First-principles data

Crystal & Space group & Case & experiment & Functional & Remark & Result \\
\hline
yttrium scandium gallium nitride YSc₂GaN₄ & I4̄m2 & - & - & DFT-PBE & doubtful: it includes the strain energy of another functional's geometry & formation energy -1.26 eV per atom \\
GaLiO₄Si & C2/m & at 8 GPa & GaLiO4Si (R3) at ambient pressure: volume 11.64 Å³/atom (diffraction) & DFT-PBEsol & - & volume 9.0 Å³ per atom \\
cadmium chloride (CdCl₂) & R3̄m & +1% biaxial strain in the (0001) plane & unstrained CdCl2 (R-3m): volume 24.94 Å³/atom (diffraction) & PBE+D3(BJ) & - & volume 25.4 Å³ per atom \\
SnSi4C5 & R3m & +1.2% biaxial strain in the (11-20) plane & - & PET-OMAD-S+D3(BJ) (machine-learned potential) & - & energy relative to the unstrained cell 4.793 meV/atom; mean in-plane stress, positive in tension 5.600 GPa \\